When Cs4PtNiH4 (P4/mmm, #123) is calculated with MACE-MPA-0 (machine-learned potential), the lowest optical phonon at the zone centre (negative if imaginary) is 19.99 cm⁻¹.
When InAl2P3 (P3m1, #156) is calculated with PBE, the density is 3.204 g/cm³, the mean distance to the nearest neighbour is 2.408 Å, the lattice constant a is 3.996 Å, the lattice constant c is 9.807 Å and the mean distance from the P site to its 4 nearest neighbours is 2.450 Å.
When Ga3NAs2 (P3m1, #156) (uniaxially strained by +1% along [0001]) is calculated with PBE+D4, the density of states within about 0.2 eV of the Fermi level is 0.108 states/eV per atom.
We ran revPBE on Sr2HfZrO6 (Fm-3m) and found that its hole mass (harmonic mean over directions) is 1.308 m_e.
When ordered W0.2Mo0.8S2 (Cm, #8) (under biaxial strain of +1% in the (100) plane) is calculated with PBE+D3(BJ), the longest distance from Mo to its first shell of neighbours is 2.410 Å and the strain normal to the (100) plane is -0.513 %.
We ran PBE on CuPt2FeO4 (C2/m, #12) (under biaxial strain of +3% in the (010) plane) (remark: doubtful) and found that its energy relative to the unstrained cell is 23.41 meV/atom.
When Ti2NBr (P-6m2, #187) is calculated with PBE, the energy of formation is -0.81 eV/atom.
We ran LDA on Ga2Sb2SeTe5 (Cm, #8) and found that its density of states within about 0.2 eV of the Fermi level is 0.359 states/eV per atom.
We ran MS2 on HfZrTiN3 (P3m1, #156) (under biaxial strain of +1.5% in the (0001) plane) (remark: doubtful: the k-mesh, or the interpolation on it, may be too coarse) and found that its density of states within about 0.2 eV of the Fermi level is 0.342 states/eV per atom.
We ran CHGNet 0.3.0 (machine-learned potential) on Y2TaNbO8 (C222, #21) and found that its volume is 15.3 Å³/atom.
When YScBN3 (Imm2, #44) is calculated with PBEsol (remark: doubtful), the hole mass (harmonic mean over directions) is 1.173 m_e.
When rhombohedral germanium(II) selenide (R3m, #160) is calculated with rSCAN (remark: doubtful: it relaxed to a cell whose proportions differ from the given one's by over 8%; without LO-TO splitting), the top optical phonon is 190 cm-1. Experiment gives GeSe (gamma, hexagonal layered, P63mc) a highest zone-centre phonon of 269 cm⁻¹ (Raman spectroscopy).
When Ta3CN2 (P6_3/mmc, #194) is calculated with PBEsol, the density of states within about 0.4 eV of the Fermi level is 0.366 states/eV per atom and the energy relative to the P-3m1 order is -17.64 meV/atom.
We ran PBE+U on GdCo4B (P6/mmm, #191) and found that its volume is 12.5 Å³/atom.
We ran LDA on LiPdGa2 (Fm-3m, #225) (remark: without LO-TO splitting) and found that its top optical phonon is 365 cm-1.
We ran LAK on ScPb2TaO6 (Pmm2, #25) and found that its volume is 14.3 Å³/atom.
When α-aluminium oxide is calculated with PBEsol, the mean electron mass is 0.37 m_e.
When Ru4Ge3Si (R3) is calculated with PET-OMat-S+D3(BJ) (machine-learned potential), the shear modulus (Hill average) is 83.97 GPa, the Young's modulus (Hill average) is 219.7 GPa, the elastic constant C11 is 322.2 GPa, the elastic constant C12 is 135.4 GPa, the elastic constant C13 is 113.9 GPa and the elastic constant C33 is 349.2 GPa.
When manganese monoselenide (R-3m, #166) (under biaxial strain of +1% in the (0001) plane) is calculated with PBEsol+U, the net moment is 0.00 μB/atom.
We ran Vashishta (force field) on alpha-cristobalite silicon(IV) oxide (P4_12_12, #92) and found that its volume is 13.5 Å³/atom. Measurements on it find a volume of 14.11 Å³/atom (10 K, diffraction).
We ran PBEsol on BST 50/50 (R3m, #160) (under biaxial strain of +1.5% in the (0001) plane) and found that its volume is 12.6 Å³/atom.
We ran rev-vdW-DF2 on SnSb2Te4 (R-3m, #166) and found that its lattice constant a is 4.365 Å, its lattice constant c is 41.55 Å, its density is 6.340 g/cm³, its mean distance to the nearest neighbour is 3.083 Å, its shortest distance from Te to its first shell of neighbours is 3.029 Å and its longest distance from Te to its first shell of neighbours is 3.202 Å. As measured, it has a = 4.298, c = 41.43 Å (powder, synchrotron X-ray diffraction) and a density of 6.493 g/cm³ (trigonal, calculated from lattice parameters).
We ran MACE-MPA-0+D3(BJ) (machine-learned potential) on 1T-SnSe2 (P-3m1) (-2% biaxial strain in the (0001) plane) (remark: without LO-TO splitting) and found that its top optical phonon is 221 cm-1.
When Cu2Sb (P4/nmm) (-0.75% biaxial strain in the (001) plane) is calculated with LDA, the calculated band gap is 0.00 eV. Experimentally, unstrained Cu2Sb (P4/nmm) has a band gap of 0 eV (a metal, no gap).